When InAs (wurtzite, P63mc) is measured, the band gap is 0.44 eV (nanostructure, 300 K, polarized photocurrent spectroscopy). Calculations on WZ indium arsenide with PBE0 yield a calculated minimum direct band gap of 1.270 eV.